First-principles data

Crystal  Space group  Case  experimental value  Theory  Remark  Result
KHF  C2/m  -  -  HSE06 hybrid DFT  doubtful: it includes the strain energy of another functional's geometry  formation energy -1.82 eV per atom
GaB4As3PSb  P1  under uniaxial strain of -0.8% in the [100] direction  -  SevenNet-l3i5 (machine-learned potential)  -  volume 15.5 Å³ per atom
AlN  P42/mnm  -  AlN (P63mc): volume = 10.43 Å³/atom (diffraction)  PET-OMat-S (machine-learned potential)  -  volume 11.1 Å³ per atom
CaThIBr5  P1  -  -  rVV10  -  formation energy -2.06 eV per atom
Sn2Zn2Cu4SeS7  Pm  -  -  r2SCAN meta-GGA  -  mean distance from S to its 4 nearest neighbours 2.347 Å; mean distance from Se to its 4 nearest neighbours 2.468 Å
Al3Au4Ti  P4/mmm  -  -  N12  -  formation energy -0.32 eV per atom
BaSrLa2Zn4Si4  C2/m  -  -  PET-OMat-S (machine-learned potential)  -  bulk modulus 58 GPa
Zn4FeMn  P4/mmm  -  -  HISS  -  calculated band gap 0.00 eV
ZnFeRuTa  Imm2  -  -  r2SCAN meta-GGA  -  density of states within about 0.4 eV of the Fermi level 0.786 states/eV per atom; spin polarisation near the Fermi level -71.29 %; largest spin moment on one atom 1.548 μB
Co6Ti2Sc3Lu  Cm  -  -  r2SCAN meta-GGA  doubtful  formation energy -0.34 eV per atom
CuZr6P2  P-62m  -  -  r2SCAN meta-GGA  -  phonon-limited resistivity at 300 K 74.7 μΩ cm
Al3Ta2  P4/m  -  -  r2SCAN meta-GGA  -  density of states within about 0.2 eV of the Fermi level 0.406 states/eV per atom
Y6TeS12  R-3  -  -  GGA-PBEsol  -  volume 23.1 Å³ per atom
magnesium metatitanate  Pnma  with the lattice vectors of MgSiO3  unstrained MgTiO3 (geikielite, R-3): band gap = 3.7 eV  HSE06 hybrid DFT  -  calculated smallest direct gap 4.197 eV
Al2Li2S3Se  C2  -  -  HSE06+BSE  -  refractive index at 589 nm with excitons 2.371
Cs2I5Cl  R-3m  -  -  r2SCAN meta-GGA  -  hole mass (harmonic mean over directions) 1.954 m_e; highest zone-centre vibration of the computed cell 167.3 cm⁻¹; energy of mixing from CsCl3 and CsI3 in the R-3m structure 56.78 meV/atom
CuCsI2  P4/nmm  -  -  GGA-PBEsol  -  volume 36.2 Å³ per atom
NaMgPO4  I-4  at 20 GPa  -  HSE06+BSE  -  binding energy of the lowest direct exciton 1.456 eV; refractive index at 589 nm with excitons 1.579
AlAgRbF6  C2  -  -  HSE06 hybrid DFT  -  lowest optical phonon at the zone centre (negative if imaginary) -38.94 cm⁻¹
Hf2YN3  I4/mmm  -  -  r²SCAN+SOC  -  volume 12.4 Å³ per atom
MgZn4S3Te2  Cm  -  -  GGA-PBEsol  -  volume 23.1 Å³ per atom
OsCs2O2Br4  C2/m  -  -  r2SCAN meta-GGA  without LO-TO splitting  highest zone-center phonon 954 cm⁻¹
In2O3  C2/m  +3% uniaxial strain along [100], other dimensions held  unstrained In2O3 (bixbyite, Ia-3): band gap = 2.9 eV (direct)  HSE06 hybrid DFT  -  calculated smallest direct gap 2.117 eV; energy relative to the unstrained cell 6.127 meV/atom; uniaxial stress, positive in tension 4.596 GPa
GaB2P3  Imm2  -  -  GGA-PBEsol  -  longitudinal speed of sound in a polycrystal 8.633 km/s; transverse speed of sound in a polycrystal 5.348 km/s; elastic Debye temperature 728.8 K
ScYCSe  P-6m2  -  -  GGA-PBEsol  -  calculated band gap 0.00 eV
SnCdAg2S4  Pm  under uniaxial strain of +3% in the [100] direction  -  PET-OMat-S (machine-learned potential)  -  volume 25.8 Å³ per atom
InTlSr2Br2Cl4  P1  -  -  r2SCAN meta-GGA  doubtful: two programs disagree under PBEsol  hole mass (harmonic mean over directions) 3.353 m_e
tungstic oxide  P-421m  +1.5% isotropic strain within the (001) plane  unstrained WO3 (P21/c): volume = 13.22 Å³/atom (diffraction)  SCAN+rVV10  -  volume 14.0 Å³ per atom
Ca4AsS2Cl  I4/mmm  -  -  GGA-PBEsol  -  formation energy -1.95 eV per atom
Zn3Hg2S3Te2  R3m  -  -  Stillinger-Weber (force field)  -  shear modulus (Hill average) 26.93 GPa; Young's modulus (Hill average) 72.94 GPa; elastic constant C11 132.1 GPa; elastic constant C12 71.95 GPa; elastic constant C13 58.97 GPa; elastic constant C33 112.5 GPa
AgAlGeS4  I-4  -  -  MACE-MPA-0 (machine-learned potential)  -  shear modulus (Hill average) 17.40 GPa; Young's modulus (Hill average) 44.68 GPa; elastic constant C11 53.52 GPa; elastic constant C12 21.21 GPa; elastic constant C13 28.91 GPa; elastic constant C33 45.06 GPa
PbCuNi2  I4/mmm  -  -  PET-OMat-S (machine-learned potential)  -  volume 14.1 Å³ per atom